First-principles data

AlSbO4 (Cmcm) by DFT-HSE06 => calculated lowest direct bandgap 3.245 eV
PbSrSSe (P4/mmm) by MS2 => calculated lowest direct bandgap 0.972 eV
CsScS2 (P63/mmc) by HISS => calculated lowest direct bandgap 4.080 eV
CsCaP (P4/nmm), +1% biaxial strain in the (001) plane, other dimensions held by DFT-HSE06 => calculated lowest direct bandgap 2.639 eV
rubidium tetrachlorozincate (I4/mmm) by DFT-PBEsol => calculated lowest direct bandgap 3.678 eV
TlAsSe2 (R3m) by DFT (LDA) => calculated lowest direct bandgap 0.221 eV
CuBa2O2F (R-3m) by DFT-HSE06 => calculated lowest direct bandgap 3.862 eV
Ba2CuAgCd2S5 (Cm), +1.5% biaxial strain in the (001) plane by evGW0@PBEsol => calculated lowest direct bandgap 1.698 eV
Al3GaAs4 (P-4m2) by sX-LDA => calculated lowest direct bandgap 1.804 eV; vs expt.: Ga0.25Al0.75As (alloy, F-43m): smallest direct gap = 2.42 eV (300 K, Schottky barrier photoresponse)
MoZn3O6 (R3) by DFT-HSE06 => calculated lowest direct bandgap 3.232 eV
magnesium niobate (C2/m) by DFT-HSE06 => calculated lowest direct bandgap 5.628 eV; vs expt.: MgNb2O6 (Pbcn): optical gap = 4.2 eV (single crystal, 15 K, optical absorption edge)
SnNa2GeCl6 (R3), at the lattice parameters of Na2SnGeBr6 by DFT-r2SCAN => calculated lowest direct bandgap 4.585 eV
hafnium disulfide (R-3m) by HSE06+D3 => calculated lowest direct bandgap 2.952 eV
LiNbO3-type magnesium metasilicate by BLYP+D3(BJ) => calculated lowest direct bandgap 5.778 eV; vs expt.: MgSiO3 (enstatite, Pbca): band gap = 8.8 eV (300 K, normal-incidence specular reflectance)
barium indate (Ima2) by DFT-HSE06 => calculated lowest direct bandgap 2.192 eV; vs expt.: optical gap = 2.94 eV (at an unstated temperature, by diffuse reflectance spectroscopy, on a polycrystal)
CuInI4 (I-4) by DFT-HSE06 => calculated lowest direct bandgap 2.434 eV
Zn2Cd3Se4Te (Cm), 2 GPa by DFT-r2SCAN => calculated lowest direct bandgap 1.161 eV
MgAg2GeS4 (P-42m), on the lattice of MgAg2SnS4 by AM05 => calculated lowest direct bandgap 0.469 eV
LuHOSe (P21/m) by DFT-HSE06 => calculated lowest direct bandgap 3.771 eV
Al4GaAs4Sb (Imm2), at the lattice parameters of InAl4As4Sb by DFT-HSE06 => calculated lowest direct bandgap 1.657 eV
Y2Se3 (C2/m), +1.5% biaxial strain in the (001) plane by DFT-HSE06 => calculated lowest direct bandgap 2.508 eV, energy relative to the unstrained structure 3.537 meV per atom, mean in-plane stress σ∥ (positive = tensile) 1.279 GPa
AgBa4NaC2O10 (I-42m), 12 GPa by DFT-HSE06 => calculated lowest direct bandgap 3.903 eV
Ga3In3Y2N8 (P3m1) by DFT-HSE06 => calculated lowest direct bandgap 1.582 eV
BeCd2MgSe4 (Pm) by DD-RSH-CAM => calculated lowest direct bandgap 2.802 eV
SnNb2O6 (C2/c) by optB88-vdW => calculated lowest direct bandgap 1.906 eV
half-Heusler PdTiGe by GW (G0W0@PBE) => calculated lowest direct bandgap 1.867 eV
ZnCdMgO3 (P3m1), 5 GPa by PBEsol0 => calculated lowest direct bandgap 2.647 eV
Al2GaBN4 (I-4) by r2SCAN+D3(BJ) => calculated lowest direct bandgap 3.684 eV
FePS (P2_1/c) by B1WC => calculated lowest direct bandgap 1.801 eV
zirconia (P4_2/nmc) by DFT-HSE06 => calculated lowest direct bandgap 5.796 eV; vs expt.: ZrO2 (tetragonal, P42/nmc): smallest direct gap = 5.87 eV (film, nanostructure, 5 nm layers in Al2O3 nanolaminate, Al2O3 absorption subtracted, optical transmission and reflection)
SnLi2Rb2O4 (C2/m) by DFT-HSE06 => calculated lowest direct bandgap 4.582 eV
AlGaK2O4 (I-4) by DFT-HSE06 => calculated lowest direct bandgap 5.454 eV